rhombohedral CoPt$_2$Fe in R$\bar{3}$m, rhombohedral; EAM (force field); Voigt–Reuss–Hill shear modulus 58.01 GPa; modulus of elasticity (Hill average) 159.8 GPa; single-crystal elastic constant C11 329.2 GPa; single-crystal elastic constant C12 182.6 GPa; single-crystal elastic constant C13 152.4 GPa; single-crystal elastic constant C33 323.9 GPa
rhombohedral perovskite CsGeCl$_3$; DFT-PBE; reciprocal of the direction-averaged inverse hole effective mass 0.284 m0
cubic K$_2$NaAlF$_6$ in Fm$\bar{3}$m, cubic, +1.5% biaxial strain in the (111) plane; DFT-PBE; total (electronic + ionic) dielectric constant 8
trigonal CoCl$_2$ in P$\bar{3}$m1, trigonal; LDA (VWN); calculated E$_{gap}$ 0.0 eV; vs experimental value: CoCl2 (R-3m): optical gap 3.35 eV (single crystal, charge-transfer absorption edge)
Ga2AlN3 in P-3m1, at 8 GPa; DFT-PBE (remark: doubtful); reciprocal of the direction-averaged inverse hole effective mass 0.727 m0
monoclinic Fe$_2$NiP$_2$O$_8$ in P2$_1$/c, monoclinic; PBE+U; cell parameter a 6.097 Å; cell parameter along the b axis 4.773 Å; c 10.53 Å; angle between the a and c axes of the conventional cell 90.40 degrees; vs experimental value: a = 5.99, b = 4.732, c = 10.363 Å (powder, 295 K, Guinier X-ray diffraction, on the paper's own axes)
Zn2SSe in P3m1, -1.5% uniaxial strain along [0001]; DFT-PBEsol; total energy per atom referenced to zero strain 1.766 meV per atom; σ (uniaxial, tension positive) -1.726 GPa
BaNiS2 in P4/nmm; revPBE; density of states N(E) averaged over approximately E$_F$ ± 0.2 eV 0.481 states/eV per atom
orthorhombic FeZn$_3$C$_4$ in Immm, orthorhombic, at 8 GPa; SevenNet-0 (machine-learned potential) (remark: doubtful: it relaxed to a cell whose proportions differ from the given one's by over 8%); mean atomic volume 9 Å³/atom
rhombohedral Ho$_2$Y$_2$Ni$_9$Ge$_5$ in R$\bar{3}$m, rhombohedral; DFT-PBE; cell parameter a 5.244 Å; c 34.63 Å
wurtzite BN, -1.5% biaxial strain in the (0001) plane; DFT-PBE; cell parameter a 2.515 Å; c 4.230 Å; calculated density 3.557 g/cm3; nearest-neighbor distance averaged over all atoms 1.547 Å; shortest B–X distance (X in the first shell) 1.547 Å; largest B–ligand distance in the first coordination shell 1.582 Å; vs experimental value: unstrained BN (wurtzite, P63mc): a = 2.55 Å (300 K), density 3.48 g/cm³ (300 K)
Ti2SnO6 in C222; DFT-PBEsol; conduction-band effective mass 1.59 m0
PbSn3Se8 in Cmmm; DFT-PBE; density of states N(E) averaged over approximately E$_F$ ± 0.4 eV 0.484 states/eV per atom
E-phase TiNiSi, -1.5% biaxial strain in the (010) plane; DFT-PBEsol; calculated E$_{gap}$ 0.0 eV
Zn2PBr, sheet, +1.5% uniaxial strain along a shortest lattice vector, other dimensions held; PET-OMAD-S (machine-learned potential); total energy per atom referenced to zero strain 1.463 meV per atom; in-plane uniaxial stress (+ tensile, − compressive) 0.934 N/m
hexagonal ScBaPI$_2$ in P$\bar{6}$m2, hexagonal, at 6 GPa; rVV10; mean atomic volume 34 Å³/atom
trigonal SrBa$_2$F$_6$ in P$\bar{3}$m1, trigonal; DFT-PBEsol; single-crystal elastic constant C33 102.4 GPa; single-crystal elastic constant C44 28.70 GPa; ν$_{VRH}$ 0.315; longitudinal sound speed in the polycrystalline material 4.562 km/s; shear sound speed (polycrystalline) 2.371 km/s; Debye temperature from elastic constants 300.6 K
FeScS₃ in Pm3̄m; DFT-PBEsol; density of states N(E) averaged over approximately E$_F$ ± 0.2 eV 0.952 states/eV per atom; near-E$_F$ spin polarization -68.85 %; largest on-site spin moment 2.091 μB
monoclinic CoMg$_3$O$_4$ in Pm, monoclinic; MACE-MPA-0 (machine-learned potential); Debye temperature from elastic constants 550.6 K
trigonal ZrSiC$_2$ in P3m1, trigonal; DFT-PBE; formation energy -0.1 eV atom⁻¹
trigonal Te in P3121, +1.5% biaxial strain in the (10-10) plane; PBE+D3(BJ) (remark: without LO-TO splitting); ω$_{max}$(Γ) 125 cm⁻¹; vs experimental value: unstrained Te (P3221): highest zone-centre phonon 141 cm⁻¹ (Raman at room temperature)
orthorhombic FeIrP in Amm2, orthorhombic, -3% biaxial strain in the (001) plane; DFT-PBE (remark: doubtful); density of states N(E) averaged over approximately E$_F$ ± 0.2 eV 0.324 states/eV per atom; near-E$_F$ spin polarization -55.86 %
rhombohedral ScBi$_2$FeO$_6$ in R3, rhombohedral, +0.75% biaxial strain in the (0001) plane; LDA+U (remark: not the ground state); net spin moment 0.5 Bohr magnetons per atom
monoclinic TaNbV$_2$O$_{10}$ in Pm, monoclinic, +1% biaxial strain in the (100) plane, other dimensions held; DFT-PBE; conduction-band effective mass 1.27 m0